| formula | space group | case | functional | remark | result | measured |
|---|---|---|---|---|---|---|
| B2 ScCu | - | - | PBEsol | - | a 3.209 Å; ρ 5.455 g/cm³; ⟨dNN⟩ 2.779 Å | a = 3.257 Å (experimental lattice constant quoted from earlier work) |
| TaMo₂ | P3̄m1 | - | PBEsol | without LO-TO splitting | ω_max(Γ) 232 1/cm | - |
| B20 PtAl | P2₁3 | at 1.5 GPa | PBE | - | electronic DOS in a window of about ±0.2 eV centered on the Fermi energy 0.164 states/eV per atom | - |
| CaMg₂Bi₂ | P3̄m1 | at 4 GPa | PBEsol | without LO-TO splitting | ω_max(Γ) 253 1/cm | - |
| CdZnS₂ | P4̄m2 | - | HSE06 | - | calculated band gap Eg 2.64 eV | - |
| WTaNb₂C₄ | P4/mmm | with the lattice vectors of HfTaNb₂C₄ | r2SCAN | - | calculated band gap Eg 0.00 eV | - |
| WMoCSi | P3m1 | - | PBEsol | - | C13 195.1 GPa; C33 568.4 GPa; C44 225.0 GPa; Drude plasma energy ħω_p averaged over directions 3.984 eV; Drude ħω_p (ab-plane component) 3.538 eV; unscreened plasma frequency along c 4.752 eV | - |
| Rh₄Al₃Zn | Im3̄m | - | PBEsol | - | formation energy from the elements -0.96 eV per atom | - |
| AlB2-type MgB2 | P6/mmm | -0.8% biaxial strain in the (11-20) plane | PBE | - | volume per atom 9.5 Å³/atom | unstrained MgB2 (P6/mmm): volume 9.68 Å³/atom (diffraction) |
| PbAl₂C₂ | P3̄m1 | - | r2SCAN | - | volume per atom 14.3 Å³/atom | - |
| Ta₂PtAl₅ | P4/mmm | - | PET-OMAD-S (machine-learned potential) | - | isotropic shear modulus μ (Hill approximation) 70.56 GPa; Young's modulus E in the Hill approximation 182.1 GPa; C11 227.8 GPa; C12 154.9 GPa; C13 80.49 GPa; C33 226.6 GPa | - |
| γ-titanium monoaluminide | P4/mmm | - | revPBE | - | softest optical mode frequency at q = 0 (negative if unstable) 261.0 1/cm | - |
| B2 LiMg | - | - | PBE | - | electronic DOS in a window of about ±0.2 eV centered on the Fermi energy 0.413 states/eV per atom; Drude plasma energy ħω_p averaged over directions 7.031 eV; bulk resistivity × MFP, directional mean 9.832 10⁻¹⁶ Ω m² | - |
| zinc-blende cadmium(II) sulfide | F4̄3m | (001)-plane biaxial strain: -1.2% | PBEsol | - | ρ 4.864 g/cm³; ⟨dNN⟩ 2.521 Å; minimum distance from S to its nearest neighbors 2.521 Å; longest S–neighbour distance in the first coordination sphere 2.521 Å; out-of-plane strain ε⊥ for the (001) orientation 1.750 % | unstrained CdS (cubic, F-43m): density 4.82 g/cm³ |
| strontium monoselenide | Fm3̄m | with the lattice vectors of CaSe | PBEsol | - | electron effective mass 0.31 m₀ | - |
| niobium monophosphide | I4₁md | at 6 GPa | PBEsol | - | volume per atom 15.1 Å³/atom | - |
| Al₂PAs | I4̄2d | - | LDA | - | calculated min. direct gap 1.331 eV | - |
| B₃P₂N | Imm2 | - | GFN1-xTB (tight binding) | - | volume per atom 9.7 Å³/atom | - |
| hexagonal close-packed zirconium | - | - | PBEsol | - | C13 72.41 GPa; C33 172.5 GPa; C44 22.56 GPa; Poisson's ratio (Voigt–Reuss–Hill average) 0.355; longitudinal acoustic velocity (polycrystalline average) 4.576 km/s; polycrystalline transverse sound velocity 2.169 km/s | C13 65.88 GPa (hcp, single crystal, 298 K), C33 164.8 GPa (hcp, single crystal, 298 K), C44 32 GPa (single crystal, ultrasonic), Poisson's ratio 0.35 (α), longitudinal speed of sound 4.65 km/s (polycrystal, 293 K), transverse speed of sound 2.36 km/s |
| Ti₂CGe MAX phase | P6₃/mmc | +1.5% [0001] uniaxial strain | RPBE | - | volume per atom 13.9 Å³/atom | - |
| rock-salt ScAs | Fm-3m | +1% biaxial strain in the (001) plane | r2SCAN | - | c-axis resistivity–mean free path product 54.25 10⁻¹⁶ Ω m²; strain energy 2.830 meV atom⁻¹; mean biaxial stress (tension positive) 2.141 GPa | - |
| rutile SnO2 | P42/mnm | - | PBEsol on HSE06 bands+SOC | - | isotropically averaged electron mobility μe at 300 K 338.8 cm²/Vs; in-plane (basal) electron mobility at 300 K 290.2 cm²/Vs; electron mobility parallel to c at 300 K 435.9 cm²/Vs; electron mobility (strain-plane average, 300 K) 290.2 cm²/Vs; μn (300 K, normal to strain plane) 435.9 cm²/Vs | electron mobility 255 cm²/(V s) (cassiterite, lattice mobility), electron mobility 250 cm²/(V s) (bulk, approximate value) |
| LuNiC2 | Amm2 | - | PBEsol | - | ρ 9.568 g/cm³; ⟨dNN⟩ 1.800 Å; a 3.415 Å; cell length b 4.455 Å; lattice parameter c 5.879 Å; ⟨d⟩ from the Lu site to its 14 NNs 2.697 Å | a = 3.45, b = 4.479, c = 5.986 Å (295 K, powder X-ray diffraction, on the paper's own axes) |
| AlB2-type zirconium boride | - | - | LDA | - | electronic DOS in a window of about ±0.2 eV centered on the Fermi energy 0.101 states/eV per atom; isotropic shear modulus μ (Hill approximation) 250.5 GPa; Young's modulus E in the Hill approximation 569.3 GPa; C11 605.1 GPa; C12 60.58 GPa; C13 137.2 GPa | shear modulus 220 GPa (ceramic, >95% dense), Young's modulus 495 GPa (hexagonal, orientation average from single-crystal elastic constants), C11 568 GPa (hexagonal), C12 56.9 GPa (single crystal, 300 K), C13 120.5 GPa (single crystal, 300 K) |
| alpha-quartz silicon dioxide | P3₁21 | - | PET-OMAD-S (machine-learned potential) | - | volume per atom 12.9 Å³/atom | volume 12.54 Å³/atom (diffraction) |
| antifluorite dilithium selenide | Fm3̄m | -1.6% [001] uniaxial strain | GW (G0W0 from PBE) | - | calculated min. direct gap 5.100 eV | - |
| alpha-magnesium metal | - | at 6 GPa | r2SCAN | - | (ρλ)_ab 10.81 10⁻¹⁶ Ω m²; c-axis resistivity–mean free path product 9.636 10⁻¹⁶ Ω m² | - |
| cubic boron nitride | - | (001)-plane biaxial strain: +1% | PBEsol | - | Poisson's ratio (Voigt–Reuss–Hill average) 0.114; longitudinal acoustic velocity (polycrystalline average) 15.86 km/s; polycrystalline transverse sound velocity 10.47 km/s; Debye temperature (elastic) 1882 K | unstrained BN (cubic, F-43m): Poisson's ratio 0.12 (polycrystal, 298 K); unstrained BN (zinc blende, F-43m): longitudinal speed of sound 16420 m/s (average calculated from measured elastic moduli), transverse speed of sound 11200 m/s (orientational average, inelastic X-ray scattering); unstrained BN (zincblende, F-43m): Debye temperature 1700 K |
| β-silver(I) iodide | P6₃mc | at 2 GPa | PBEsol | - | softest optical mode frequency at q = 0 (negative if unstable) 11.49 1/cm | - |
| Li₈SeS₃ | Pm3̄m | - | PBE0@PBE | - | calculated band gap Eg 4.65 eV | - |
| AlB2-type molybdenum diboride | - | at 10 GPa | PBEsol | - | bulk modulus B 360 GPa | MoB2 (P6/mmm): bulk modulus 317 GPa (powder, synchrotron XRD in a diamond anvil cell to 32.1 GPa) |
| copper | - | at 1.5 GPa | PBEsol | - | bulk modulus B 172 GPa | Cu (fcc, Fm-3m) at ambient pressure: bulk modulus 137.3 GPa (300 K, resonant ultrasound spectroscopy) |